Calculated properties

In the lab, SrSi2 (I41/amd) shows a formation enthalpy of -120.9 kJ/mol (298 K, Knudsen effusion mass spectrometry and weight loss). At the PBE+D3(BJ) level, alpha-strontium disilicide (remark: doubtful: it includes the strain energy of another functional's geometry) shows an energy of formation of -0.48 eV per atom. According to vdW-DF-cx, a sheet of SnGeSe2 (P21/m) (4 layers) has an electron affinity of 4.09 eV. According to HSEsol, vanadium at the tin position (site 1 of 2) in orthorhombic ordered Sn$_{0.75}$Ge$_{0.25}$O$_2$ (Cmmm, orthorhombic) (1 out of 6) has a computed widest gap near the Fermi level of 3.037 eV, a computed gap between filled and empty levels of 3.037 eV, a net spin moment of the cell of 1 μB and a largest spin moment on one atom of 1.003 μB. According to DFT-PBEsol, O$_\text{N}$ in monoclinic TiMoN (C2/c, monoclinic) (1 out of 10) has a density of states within about 0.4 eV of the Fermi level of 0.560 states/eV per atom. In the lab, NbNO (P21/c) shows a band gap of 2.1 eV (film). According to HSE06@PBE, the (110) surface of tetragonal NbNO (I4$_1$md, tetragonal) (film 7.0 angstroms in thickness) has a computed band gap of 3.35 eV. At the HSE06@PBE level, the (100) surface of Ca4Bi2O (I4/mmm) (9.4 Å film) shows a computed smallest direct gap of 0.650 eV. At the DFT-PBEsol level, Ga$_\text{Ge}$ in tetragonal ordered Ge$_{0.2}$Si$_{0.8}$C (I$\bar{4}$, tetragonal) (1 out of 4) (remark: doubtful) shows a mean distance from the doped site to its 4 nearest neighbours of 2.035 Å. As measured, Mg0.25Zn0.75S (alloy, P63mc) has a band gap of 3.95 eV (film, 300 K, optical transmission). According to GLLB-SC, the (11$\bar{2}$0) surface of trigonal ordered Mg$_{0.25}$Zn$_{0.75}$S (P3m1, trigonal) (film 9.6 angstroms in thickness) has a computed smallest direct gap of 4.850 eV. According to DFT-PBE, rhombohedral ordered Na$_{0.5}$Li$_{0.5}$Ta$_{0.5}$Nb$_{0.5}$O$_3$ (R3, rhombohedral) (remark: doubtful: it includes the strain energy of another functional's geometry) has an energy of mixing from NaLiNb2O6 and NaLiTa2O6 in the R3 structure of 1.537 meV/atom. At the SevenNet-0 (machine-learned potential) level, rhombohedral ordered PdSe$_{0.25}$S$_{1.75}$ (R3, rhombohedral) (remark: doubtful: the cell and its end members may not have kept one structure) shows an energy of mixing from PdSe2 and PdS2 in the Pa-3 structure of 4.405 meV/atom. According to DFT-PBE, monoclinic ordered Hf$_{0.5}$Ti$_{0.5}$MoO$_4$ (P2, monoclinic) has a volume of 13.0 Å³ per atom. At the DFT-PBEsol level, Be2SSeTe3Zn3 (No. 6) (remark: doubtful: it includes the strain energy of another functional's geometry) shows an energy of mixing from Be2Zn3Se2Te3 and Be2Zn3S2Te3 in the Cm structure of 0.536 meV/atom. At the PET-MAD-S 1.6 (machine-learned potential) level, rhombohedral ordered In$_{0.6}$Al$_{0.4}$P$_{0.6}$As$_{0.4}$ (R3m, rhombohedral) (remark: without LO-TO splitting) shows a top optical phonon of 439 cm⁻¹. At the DFT-PBE level, the (110) surface of FeCo2Zn (P4/mmm) (6.1 Å film) shows a surface energy of 1.98 J/m². At the DFT-PBE level, the (11$\bar{2}$0) surface of trigonal lanthanum lutetium oxide (LaLuO$_3$) (P3m1, trigonal) (film 3.8 angstroms in thickness) shows an ionization potential of 4.57 eV. According to DFT-PBE, V$_\text{Na}^{0}$ (site 2 of 2) in monoclinic NaAgCl$_2$ (P2/m, monoclinic) (24-atom supercell, referenced to the pure elements) has a defect formation energy of 3.52 eV. According to DFT-PBE, orthorhombic InGa$_3$NAs$_3$ (Pmm2, orthorhombic) has a volume of 21.5 Å³ per atom. At the DFT-PBEsol level, the (100) surface of orthorhombic silver copper sulfide (AgCuS) (Cmcm, orthorhombic) (film 7.8 angstroms in thickness) shows an electron affinity of 4.08 eV. At the DFT (LDA) level, a nanosheet of trigonal HfSeTe (P$\bar{3}$m1, trigonal) (4 layers thick) shows a computed band gap of 0.00 eV. At the PBE+D3(BJ) level, a (001) slab of lutetium bismuthide (LuBi) (with a thickness of about 12 Å) shows a computed band gap of 0.00 eV. At the PET-OMat-S (machine-learned potential) level, FeCo3Pd2 (P3m1) shows a bulk modulus of 157 GPa. In experiments on VC (Fm-3m), the work function is 3.8 eV. At the DFT (r2SCAN) level, the (001) surface of cubic vanadium carbide (film 4.1 angstroms in thickness) shows a work function of 3.91 eV. According to DFT-PBE, V$_\text{Si}^{0}$ (site 1 of 2) in monoclinic HfGeSi$_2$O$_8$ (C2, monoclinic) (24 atoms/cell) has a net spin moment of the cell of 4 μB and a largest spin moment on one atom of 0.420 μB. At the DFT-PBEsol level, the (11$\bar{2}$0) surface of rhombohedral HfZrCN (R3m, rhombohedral) (film 8.1 angstroms in thickness) shows a work function of 3.23 eV.